First-principles data

Formula  Symmetry  Case  Functional  Result  expt.
HfZrN2  P4/mmm  -  PBE  unit-cell parameter a 3.228 Å; lattice constant c 4.574 Å; ρ_calc 10.37 g cm⁻³; average nearest-neighbor distance 2.283 Å; shortest interatomic distance 2.283 Å  -
Ge3C  P3m1, #156  -  PBEsol  unit-cell parameter a 3.611 Å; lattice constant c 12.11 Å  -
TiMoAl6 intermetallic  C2/m, #12  -  PBE  unit-cell parameter a 9.303 Å; unit-cell edge length b 3.798 Å; lattice constant c 7.667 Å; ρ_calc 4.110 g cm⁻³; average nearest-neighbor distance 2.695 Å; conventional unit cell angle β 114.2 deg  -
KCaCO3F  P-6m2, #187  -  PBE  unit-cell parameter a 5.151 Å; lattice constant c 4.497 Å  a = 5.097, c = 4.455 Å
SrLiSn  P63/mmc  In substituting for Sn, 25% In  PBEsol  unit-cell parameter a 5.069 Å; lattice constant c 14.98 Å; ⟨d⟩ from the doped site to its 3 NNs 2.938 Å; change in average atomic volume 1.403 %  -
Hf2Ga intermetallic  I4/mcm, #140  -  PBE  unit-cell parameter a 6.733 Å; lattice constant c 5.295 Å  a = 6.686, c = 5.295 Å (Al2Cu type)
ordered Cs0.25K0.75Br  Im-3m, #229  Se on the Br site, dopant: Se, 12.5%  PBE  unit-cell parameter a 8.286 Å; ⟨d⟩ from the doped site to its 8 NNs 3.596 Å; change in average atomic volume -0.192 %  -
ReSnS2Te2  Imm2, #44  As on the Te site (3-fold site), dopant: As, 8.33%  PBEsol  unit-cell parameter a 6.822 Å; unit-cell edge length b 8.551 Å; lattice constant c 11.28 Å; ⟨d⟩ from the doped site to its 3 NNs 2.597 Å; change in average atomic volume 0.619 %  -
ScSbSeTe2  R3m, #160  P on the Se site, dopant: P, 25%  PBE+D3(BJ)  unit-cell parameter a 4.045 Å; lattice constant c 28.89 Å; ⟨d⟩ from the doped site to its 3 NNs 2.569 Å; change in average atomic volume -2.994 %  -
Ga4Al2As5Sb  Pm  Ge substituting for Sb, 1 in 4  PBEsol  unit-cell parameter a 7.028 Å; unit-cell edge length b 4.021 Å; lattice constant c 9.962 Å; ⟨d⟩ from the doped site to its 4 NNs 2.430 Å; change in average atomic volume -1.019 %  -
ordered Sn0.5Ge0.5Se  -  2D sheet  PBEsol  unit-cell parameter a 4.068 Å; unit-cell edge length b 4.244 Å; average nearest-neighbor distance 2.601 Å; vertical distance between the top and bottom atoms 2.676 Å; mean bond length at the Sn site for 5-fold coordination 2.891 Å  -
Al2CS  R3m, #160  Br on the S site, substitution level 1/7  PBE  unit-cell parameter a 3.459 Å; lattice constant c 18.51 Å; ⟨d⟩ from the doped site to its 4 NNs 2.623 Å; change in average atomic volume 1.497 %  -